BaSrNCl (#11) by DFT-PBEsol (remark: without LO-TO splitting) -> highest phonon wavenumber at q = 0 (without LO–TO splitting) 380 cm^-1
Mg4As2Se (R-3m) by r2SCAN+rVV10 (remark: without LO-TO splitting) -> highest phonon wavenumber at q = 0 (without LO–TO splitting) 317 cm^-1
beta-CuSCN (#186) by DFT-r2SCAN (remark: without LO-TO splitting) -> highest phonon wavenumber at q = 0 (without LO–TO splitting) 2204 cm^-1; vs measured: CuSCN (3-layer polytype, R3m): highest zone-centre phonon = 2173 cm⁻¹ (powder, Raman)
Mg3Ga2N4 (#164) by DFT-r2SCAN (remark: without LO-TO splitting) -> highest phonon wavenumber at q = 0 (without LO–TO splitting) 770 cm^-1
RbK2TbCl6 (#146) by DFT-r2SCAN (remark: without LO-TO splitting) -> highest phonon wavenumber at q = 0 (without LO–TO splitting) 269 cm^-1
MoTe2 (P63/mmc) by HSE06+D3 (remark: without LO-TO splitting) -> highest phonon wavenumber at q = 0 (without LO–TO splitting) 314 cm^-1; vs measured: highest zone-centre phonon = 290 cm⁻¹ (micro-Raman)
CaSnP2Se6 (#146) by DFT-r2SCAN (remark: without LO-TO splitting) -> highest phonon wavenumber at q = 0 (without LO–TO splitting) 478 cm^-1
Ba2GaTaO6 (#225) by DFT-r2SCAN (remark: without LO-TO splitting) -> highest phonon wavenumber at q = 0 (without LO–TO splitting) 789 cm^-1
glaserite-type K3Na(SeO4)2 (P-3m1) by r2SCAN+rVV10 (remark: without LO-TO splitting) -> highest phonon wavenumber at q = 0 (without LO–TO splitting) 931 cm^-1
Li2SrMgSb2 (#164) by DFT-r2SCAN (remark: without LO-TO splitting) -> highest phonon wavenumber at q = 0 (without LO–TO splitting) 384 cm^-1
CsH2F3 (#5) by DFT-r2SCAN (remark: without LO-TO splitting) -> highest phonon wavenumber at q = 0 (without LO–TO splitting) 2588 cm^-1
ZrTi2S6 (#12) by DFT-r2SCAN (remark: without LO-TO splitting) -> highest phonon wavenumber at q = 0 (without LO–TO splitting) 372 cm^-1
NaCu2NbS4 (#111) by r2SCAN+rVV10 (remark: without LO-TO splitting) -> highest phonon wavenumber at q = 0 (without LO–TO splitting) 432 cm^-1
Li4Ca3Si2N6 (#12) by DFT-r2SCAN (remark: without LO-TO splitting) -> highest phonon wavenumber at q = 0 (without LO–TO splitting) 894 cm^-1
Li3BiBr3Cl3 (#157) by DFT-r2SCAN (remark: without LO-TO splitting) -> highest phonon wavenumber at q = 0 (without LO–TO splitting) 348 cm^-1
TlIF (#12) by r2SCAN+rVV10 (remark: without LO-TO splitting) -> highest phonon wavenumber at q = 0 (without LO–TO splitting) 253 cm^-1
AcAgO2 (R-3m) by r2SCAN+rVV10 (remark: without LO-TO splitting) -> highest phonon wavenumber at q = 0 (without LO–TO splitting) 574 cm^-1
Na3Th(PO4)(P2O7) (#2) by DFT-r2SCAN (remark: without LO-TO splitting) -> highest phonon wavenumber at q = 0 (without LO–TO splitting) 1201 cm^-1
PtSnSe (#198) by DFT-r2SCAN (remark: without LO-TO splitting) -> highest phonon wavenumber at q = 0 (without LO–TO splitting) 207 cm^-1
Ba3WO6 (#148) by DFT-r2SCAN (remark: without LO-TO splitting) -> highest phonon wavenumber at q = 0 (without LO–TO splitting) 793 cm^-1
Cs2LiAlCl6 (Fm-3m) by r2SCAN+rVV10 (remark: without LO-TO splitting) -> highest phonon wavenumber at q = 0 (without LO–TO splitting) 335 cm^-1
HgCd(SCN)4 (#82) by DFT-r2SCAN (remark: without LO-TO splitting) -> highest phonon wavenumber at q = 0 (without LO–TO splitting) 2202 cm^-1; vs measured: highest zone-centre phonon = 2120 cm⁻¹ (FTIR absorption)
CaZrF6 (#11) by DFT-r2SCAN (remark: without LO-TO splitting) -> highest phonon wavenumber at q = 0 (without LO–TO splitting) 571 cm^-1; vs measured: CaZrF6 (Fm-3m): highest zone-centre phonon = 637 cm⁻¹ (powder, 295 K, micro-Raman)
NaN3 (#140) by DFT-r2SCAN (remark: without LO-TO splitting) -> highest phonon wavenumber at q = 0 (without LO–TO splitting) 2127 cm^-1